chalcopyrite ZnSiP2 [I-42d], Pt substituting for Si, 1 in 10 by hybrid DFT (HSE06) -> calculated widest gap near the Fermi level 0.875 eV, calculated gap between filled and empty levels 0.534 eV; vs experiment: undoped ZnSiP2 (I-42d): band gap 2.07 eV (experimental pseudodirect gap quoted from Landolt-Börnstein)